CuPt-ordered In0.5Al0.5P in R3m, #160 by DFT-PBE -> formation enthalpy -0.4 eV atom⁻¹
trigonal Au7In3Sn2Bi3 in P3m1, #156 by DFT-PBE -> electronic density of states near the Fermi level (within about 0.4 eV) 0.425 states/eV per atom
trigonal HfZr2CN2 in P3m1, #156 by DFT-PBEsol -> electronic density of states near the Fermi level (within about 0.2 eV) 0.284 states/eV per atom
hexagonal B4N3P in P-6m2, #187 by GFN1-xTB (tight binding) (remark: doubtful: it relaxed to a cell whose proportions differ from the given one's by over 8%) -> G_Hill 45.77 GPa, E_Hill 121.5 GPa, c11 598.4 GPa, c12 336.6 GPa, c13 8.40 GPa, c33 20.30 GPa
HgV2S4 in Fd-3m by DFT-PBEsol -> volume 19 Å^3/atom
rhombohedral ordered CdSe0.2Te0.8 in R3m, #160, (0001) in-plane biaxial strain of +1.6%, no out-of-plane cell relaxation by revPBE -> calculated band gap E_g 0.5 eV [observed: unstrained CdSe0.2Te0.8 (alloy, F-43m): band gap 1.43 eV (photoluminescence)]
anatase-type ZrO2 in I4_1/amd, #141, +0.5% axial strain in the [001] direction by HSE06@PBE -> calculated smallest valence-to-conduction band gap at the same k-point 6.145 eV [observed: unstrained ZrO2 (monoclinic, P21/c): smallest direct gap 5.3 eV (electron energy loss spectroscopy)]
YAlO3 in R-3 by DFT-PBE -> harmonic mean of the directional hole effective masses 1.769 m0
orthorhombic AuCd4 in Ccce, #68 by PET-MAD-S 1.6 (machine-learned potential) -> formation enthalpy 0.0 eV atom⁻¹
monoclinic Hf2TiWN4 in P2/m, #10 by DFT-PBE -> volume 11 Å^3/atom
tetragonal W2MoO9 in P4/mmm, #123, under an applied pressure of 2.5 GPa by DFT-PBE -> electronic density of states near the Fermi level (within about 0.4 eV) 0.100 states/eV per atom
Sn2PbSi in Pmm2, +1.5% biaxial strain in the (001) plane, other dimensions held by DFT (LDA) -> energy difference ΔE with respect to the unstrained lattice 4.715 meV per atom, mean in-plane stress σ_∥ (positive = tensile) 1.586 GPa
tetragonal LaYAl2O6 in I-42m, #121, +0.8% axial strain in the [100] direction by HSE06@PBE -> calculated band gap E_g 5.5 eV
orthorhombic Sc3GaAl2N6 in Amm2, #38 by PET-OMat-S+D3(BJ) (machine-learned potential) -> volume 12 Å^3/atom
fluorite-type SiO2 by DFT-PBE (remark: doubtful: it includes the strain energy of another functional's geometry) -> formation enthalpy -1.5 eV atom⁻¹ [observed: SiO2 (phase not stated): formation enthalpy -910.9 kJ/mol (298.15 K, solid)]
orthorhombic ZrNiSi2 in Pmn2_1, #31, +1.5% axial strain in the [001] direction by PET-OMat-S (machine-learned potential) -> energy difference ΔE with respect to the unstrained lattice 1.161 meV per atom, uniaxial stress σ (positive in tension) 1.763 GPa
tetragonal ordered Ba0.5Sr0.5TiO3 in P4/mmm, #123 by DFT-r2SCAN -> lattice parameter along the a axis 5.590 angstrom, length of lattice vector c 3.947 angstrom, mass density 5.609 g/cm^3, mean NN distance 2.137 angstrom, d_min(Ba–first shell) 2.795 angstrom, longest Ba–neighbour distance in the first coordination sphere 2.815 angstrom
rhombohedral ordered Mg0.6Zn0.4O in R-3m, #166, under an applied pressure of 4 GPa by rigid-ion Morse (force field) -> volume 9 Å^3/atom
hexagonal BaSb2 in P6/mmm, #191 by DFT-PBE -> formation enthalpy -0.7 eV atom⁻¹
monoclinic ordered IrNiGe0.75Si1.25 in Pm, #6 by DFT-r2SCAN -> electronic density of states near the Fermi level (within about 0.4 eV) 0.300 states/eV per atom
monoclinic ordered Ga0.75Al0.125In0.125P in Pm, #6, +1.6% axial strain in the [010] direction by DFT-PBE -> harmonic mean of the directional hole effective masses 0.215 m0, energy difference ΔE with respect to the unstrained lattice 2.045 meV per atom, uniaxial stress σ (positive in tension) 1.893 GPa
L12 TaIr3 in Pm-3m, #221 by PET-MAD-S 1.6 (machine-learned potential) -> bulk modulus B_0 273 GPa
LaTiAl2O6 in I-42m, at 1.5 GPa by SCAN -> harmonic mean of the directional hole effective masses 1.922 m0, largest on-site spin moment 0.893 μ_B
PbTl2GeTe2, sheet by DFT-PBEsol (remark: doubtful) -> electronic density of states near the Fermi level (within about 0.2 eV) 0.048 states/eV per atom